Task: estimate the LDA result for the (101̄0) face of hexagonal Y₂Ni₃Cu (space group P6₃/mmc) (film 4.4 angstroms in thickness).
Answer: DOS within ~0.2 eV of EF 0.955 states/eV per atom

Q: What does AM05 give for neutral Sc on the Ti site in cubic ScTiMn₄ (space group F4̄3m) (24-atom supercell, referenced to the pure elements) (remark: doubtful: it includes the strain energy of another functional's geometry)?
A: The E_form is 0.23 eV.

Q: What does LDA give for Au2ZnAl2 (space group Pmmn)?
A: The DOS within ~0.2 eV of EF is 0.231 states/eV per atom.

Q: What does r²SCAN give for a neutral Mg-on-La antisite (site 1 of 5) in MgLa12Al3 (space group P4/mmm) (32-atom cell)?
A: The average displacement of first-nearest-neighbor atoms away from the defect site is -0.068 Å and the max. displacement of host atoms is 0.108 Å.

Task: estimate the PBEsol result for monoclinic Tl₆SePo₂ (space group C2/m).
Answer: computed band-gap energy 0.00 eV

Task: estimate the r²SCAN result for trigonal CdZn₅SSe₅ (space group P3m1).
Answer: lattice parameter along the a axis 4.022 Å and unit-cell parameter c 19.86 Å

Q: What does r²SCAN+rVV10 give for a nanosheet of orthorhombic CaSn₂S₅ (space group Pmmn) (3-layer)?
A: The electron affinity is 4.97 eV.

Q: What does HISS give for tetragonal Mg₂HfPb (space group P4/mmm)?
A: The volume is 21.6 Å³ per atom.

Task: estimate the PBEsol+DMFT result for a substitutional Mn impurity at the Ta site in cubic Ta₃Ir (space group Pm3̄n) (site fraction 1/24).
Answer: long-time d-shell moment in the paramagnet (maximum over sites) 1.915 Bohr magnetons and maximum equal-time d-shell moment 2.642 Bohr magnetons

Q: What does r²SCAN give for a substitutional Cd impurity at the Sb site in tetragonal Ca₄InSb (space group P4/mmm) (site fraction 1/4)?
A: The lattice parameter along the a axis is 5.378 Å, the unit-cell parameter c is 7.490 Å, the average distance from the dopant site to its 8 nearest neighbors is 3.304 Å and the per-atom volume change ΔV/V0 is 0.792 %.

Task: estimate the GAM result for the (112̄0) face of rhombohedral KLuO₂ (space group R3̄m) (film 10.1 angstroms in thickness).
Answer: computed minimum direct band gap 2.097 eV

Task: estimate the r²SCAN+SOC result for the (010) face of monoclinic PtAuAg₂ (space group C2/m) (film 8.5 angstroms in thickness).
Answer: computed band-gap energy 0.00 eV

Q: What does PBEsol give for rhombohedral Ca₂AuO₂Cl (space group R3̄m)?
A: The bulk modulus B0 is 65 GPa.

Q: What does HSE06 give for the (100) face of tetragonal YMn₂B₂ (space group I4/mmm) (film 3.4 angstroms in thickness) (remark: doubtful)?
A: The WF is 3.10 eV.

Task: estimate the r²SCAN result for a neutral missing Zn atom (site 3 of 8) in trigonal Zn₈SSe₇ (space group P3m1) (simulation box of 48 atoms) (remark: doubtful: the moment doesn't fit the electron count, so bands are partly filled on this k-mesh).
Answer: computed widest band gap in the vicinity of the Fermi level 1.608 eV and computed occupied-unoccupied gap 0.000 eV

Q: What does r²SCAN give for Cr substituting for Cu in chalcopyrite CuBSe2 (space group I-42d) (1 in 8)?
A: The lattice parameter along the a axis is 5.335 Å, the unit-cell parameter c is 9.634 Å, the average distance from the dopant site to its 4 nearest neighbors is 2.472 Å and the per-atom volume change ΔV/V0 is 1.321 %.

Task: estimate the HSE06 result for a thin (001)-oriented layer of LiCaAs (approximately 8 Å thick, with Sr on the outermost Ca sites).
Answer: computed minimum direct band gap 0.809 eV

Q: What does LDA give for rhombohedral LiMnCl₃ (space group R3̄)?
A: The maximum local spin moment is 4.264 Bohr magnetons.

Q: What does vdW-DF3-opt2 give for the (001) face of tetragonal Zr₈Cu (space group I4/mmm) (film 4.2 angstroms in thickness)?
A: The DOS within ~0.2 eV of EF is 1.136 states/eV per atom.

Task: estimate the HSEsol result for the (112̄0) face of hexagonal NaICl₂ (space group P6₃/mmc) (film 10.9 angstroms in thickness).
Answer: valence band maximum below the vacuum level 6.66 eV

Task: estimate the r²SCAN+D3(BJ) result for a neutral missing Se atom (site 2 of 2) in monoclinic HfSn₃S₆Se₂ (space group Pm) (simulation box of 24 atoms) (remark: doubtful).
Answer: total magnetization of the cell 0.222 Bohr magnetons and maximum local spin moment 0.039 Bohr magnetons

Q: What does LAK give for La6PSb5 (space group C2/m)?
A: The DOS within ~0.4 eV of EF is 0.115 states/eV per atom.

Task: estimate the PBEsol result for monoclinic Pd₈Zn₂Sb (space group C2/m).
Answer: computed band-gap energy 0.00 eV

Task: estimate the r²SCAN result for Ta6Zn7 (space group R-3m).
Answer: lattice parameter along the a axis 5.016 Å and unit-cell parameter c 27.30 Å
Experimentally, Ta6Zn7 (R-3m) has a = 5.035, c = 27.528 Å (cell quoted from ICSD entry 652935).

Q: What does r²SCAN+rVV10 give for a substitutional Nb impurity at the Sc site in cubic ScNi₂In (space group Fm3̄m) (25% Nb doping)?
A: The DOS within ~0.4 eV of EF is 0.656 states/eV per atom.

Task: estimate the PBEsol result for BaCrS2 (space group P4/nmm).
Answer: formation enthalpy -1.32 eV per atom

Q: What does rSCAN give for orthorhombic WSe₃ (space group Cmcm) (remark: doubtful: it includes the strain energy of another functional's geometry)?
A: The formation enthalpy is -0.02 eV per atom.

Q: What does HISS give for the (112̄0) face of trigonal YPd₂ZnGa₂ (space group P3̄m1) (film 8.5 angstroms in thickness) (remark: doubtful: it includes the strain energy of another functional's geometry)?
A: The E_surf is 1.33 J m-2.

Task: estimate the r²SCAN result for Y3GaN (space group Cmcm).
Answer: DOS within ~0.4 eV of EF 0.630 states/eV per atom

Q: What does HSE06 give for Ni substituting for Li in Na2Li2SrP2 (space group R-3m) (1 in 14) (remark: doubtful)?
A: The computed widest band gap in the vicinity of the Fermi level is 1.425 eV.

Task: estimate the HSE06 result for the (101) face of tetragonal Sc₄Rh₅In (space group P4/mmm) (film 12.6 angstroms in thickness).
Answer: computed band-gap energy 0.00 eV

Task: estimate the HSE06 result for a neutral missing Ru atom in trigonal Ru₂BiO₆ (space group P3̄1m) (27-atom supercell, referenced to the pure elements) (remark: doubtful: it includes the strain energy of another functional's geometry).
Answer: E_form 3.55 eV